Ga2CrSb2 (Ibam), (010)-oriented surface, t_film = 5.8 Å | PBEsol | E_vac − EF 4.52 eV
MnNaRb2F6, (100) film, t ≈ 12 Å, outermost F atoms replaced with Br | HSE12 | highest spin moment of any atom 4.080 μ_B
B-Ta2O5, Ir-on-Ta substitution, 12.5% Ir doping | PBEsol | computed widest gap in the density of states around EF 1.501 eV | computed E_LUMO − E_HOMO 0.000 eV [expt.: undoped Ta2O5 (phase not stated): band gap 4.0 eV (approximate)]
MgCu2-type Fe2Yb | optB88-vdW (remark: 4f moments left out) | density of states N(E) averaged over approximately EF ± 0.4 eV 1.326 states/eV per atom | spin polarisation near the Fermi level -41.59 % | highest spin moment of any atom 1.972 μ_B
Hf5NbN6 (R32) | r²SCAN | density of states N(E) averaged over approximately EF ± 0.4 eV 0.273 states/eV per atom
Ti4Pd3Ni (Cm) | MACE-MPA-0 (machine-learned potential) (remark: doubtful) | bulk modulus B0 142 GPa
In6Cu7 (R-3m), (10-11)-oriented surface, t_film = 13.3 Å | HSEsol | E_vac − EF 4.23 eV
Ag2GeS2Te (Imm2) | HSE06 | computed band gap 1.00 eV
Pt, (311)-oriented surface, t_film = 7.1 Å | r2SCAN+SOC (remark: doubtful: it includes the strain energy of another functional's geometry) | γ_surf 2.02 J m-2 [expt.: Pt (Fm-3m): mean surface energy 2.28 J/m² (solid at melting point)]
orthorhombic AgCsCl2, (001)-oriented surface, t_film = 11.1 Å | LDA | ionization energy 5.75 eV
Ga8In2P5Sb5 (Cm), neutral vacancy on the Ga sublattice (site 8 of 8), supercell size: 40 atoms | HSE06 | computed E_LUMO − E_HOMO 0.000 eV
InPtRhSc, (100) film, t ≈ 11 Å, outermost In atoms replaced with Cd | r²SCAN | density of states N(E) averaged over approximately EF ± 0.2 eV 0.503 states/eV per atom
SnRu5Sc6 (Immm), (001)-oriented surface, t_film = 13.5 Å | HSE06 (remark: doubtful: it includes the strain energy of another functional's geometry) | γ_surf 2.35 J m-2
LaCo (P21/m) | BEEF-vdW | mean atomic volume 22.8 A^3/atom
cubic BaF2 | HSE06 | mean atomic volume 19.9 A^3/atom [expt.: volume 19.86 Å³/atom (diffraction)]
InAl4AsSb4 (R3m), (11-20) surface, 6.5 Å film | r2SCAN+D3(BJ)-ATM | computed band gap 0.42 eV
AlZnAg2Sc4 (R-3m), neutral vacancy on the Al sublattice, relative to the pure elements, supercell of 32 atoms | HSE06 (remark: doubtful: it includes the strain energy of another functional's geometry) | formation energy E_f 2.08 eV
Ga6NP3As2 (Pm) | MS1 | computed E_LUMO − E_HOMO 0.000 eV
Al4Ru5Cr (P4/mmm) | SevenNet-l3i5 (machine-learned potential) | mean atomic volume 13.5 A^3/atom
Pd3Tl2Se4 (Fmmm), (110)-oriented surface, t_film = 10.8 Å | PBEsol | E_vac − EF 4.97 eV
RhTiAs (F-43m), (110)-oriented surface, t_film = 4.1 Å | SCAN+rVV10 (remark: doubtful: it includes the strain energy of another functional's geometry) | γ_surf 2.03 J m-2
Cu3VSe2Te2 (Cmm2), neutral Cu-on-Te antisite, 32-atom cell | HSE06 (remark: doubtful) | computed widest gap in the density of states around EF 1.092 eV
IrSbS (Pca2_1) | evGW0@PBEsol | computed direct gap Eg,dir 2.116 eV
GeSbTe3 (R-3), sheet, 2 layers thick | r2SCAN+D3(BJ)-ATM | ionization energy 4.89 eV
Mo2Zn (P-3m1), (10-10) surface, 11.5 Å film | HSE06 | E_vac − EF 3.80 eV
Co (Fm-3m) | AM05 | magnetic moment per atom 1.61 Bohr magnetons per atom [expt.: saturation moment per atom 1.7 μB (close-packed cubic)]
TeS (P1), Br-on-S substitution (site 1 of 3), 16.7% Br doping | r2SCAN+D3(BJ) | a-axis length 4.052 Å | length of lattice vector b 4.645 Å | cell parameter along the c axis 10.49 Å | ⟨d⟩ from the doped site to its 2 NNs 2.973 Å | relative change in volume per atom 5.872 %
PbNa2GeCl6 (R3) | PBEsol | Debye temperature from elastic constants 153.4 K
Ti3Pd5 (P4/mmm), Hf substituting for Ti (next to 9 Pd and 5 Ti), 1 in 12 | HSE06 | density of states N(E) averaged over approximately EF ± 0.4 eV 0.454 states/eV per atom
CaZnSiGeN4 (I-4) | PBEsol | bulk modulus B0 152 GPa
Sr2CoVO6 (Fm-3m) | WC | mean atomic volume 10.8 A^3/atom
Ca3STe2 (P6_3/mmc), (10-10)-oriented surface, t_film = 7.3 Å | HSE06 | average nearest-neighbor distance ⟨dNN⟩ 2.890 Å | separation of the film's two opposite outermost atomic planes 7.911 Å | minimum distance between any two atoms 2.777 Å